Computed values

Calculations on Mg2CdZnO4 (P3m1) with HSE06@PBE yield a calculated Eg of 2.36 eV.
Experimentally, NiTe2 (P-3m1) has a work function of 4.5 eV (single crystal, (0001) face, 300 K, low-energy cutoff in two-photon photoemission). With DFT-r2SCAN, we obtain for the 1T-nickel ditelluride (11-20) surface (P-3m1, #164) (9.7 Å thin film) a vacuum work function of 4.76 eV.
Calculations on the cubic mercury telluride (1 1 0) surface (F-43m, #216) (11.8 Å thin film) with Stillinger-Weber (force field) yield a surface energy of 0.42 J/m^2.
With DFT-r2SCAN, we obtain for the (001) surface of WMo (Imma) (13.5 Å film) a vacuum work function of 4.75 eV.
Calculations on the (11-20) surface of KSbO3 (R-3) (11.0 Å film) with DFT-PBE yield a surface energy of 0.56 J/m^2.
Calculations on the hexagonal close-packed rhodium (0001) surface (15.2 Å thin film) with rSCAN yield a density of states within about 0.2 eV of the Fermi energy of 1.719 states/eV per atom.
Calculations on the ZrHfC2 (1 1 0) surface (P4/mmm, #123) (7.0 Å thin film) with DFT (LDA) yield a vacuum work function of 3.90 eV.
With DFT-r2SCAN, we obtain for Al10MoW (P312, #149) a unit-cell edge length a of 4.868 Å and a unit cell dimension c of 8.822 Å.
Calculations on a sheet of W2S3Se (Pm) (1 layer) with HSE06@PBE (remark: doubtful) yield a conduction band minimum below the vacuum level of 3.14 eV.
With DFT (LDA), we obtain for W substituting for Mo in MoSTe (P63mc) (1 in 8) (remark: doubtful: it includes the strain energy of another functional's geometry) an energy of substitution of 0.42 eV.
In the lab, GaSe (P63mc) shows a hole mass of 1.33 m_e (film, 2 layers, in the basal plane, room-temperature ARPES). With GLLB-SC, we obtain for δ-gallium selenide (P6_3mc, #186) a hole effective mass mh* harmonically averaged over directions of 0.324 m_0.
Calculations on a sheet of 2H-WTe2 (P63/mmc) (4 layers) with MS2 yield a VBM depth below vacuum of 4.73 eV.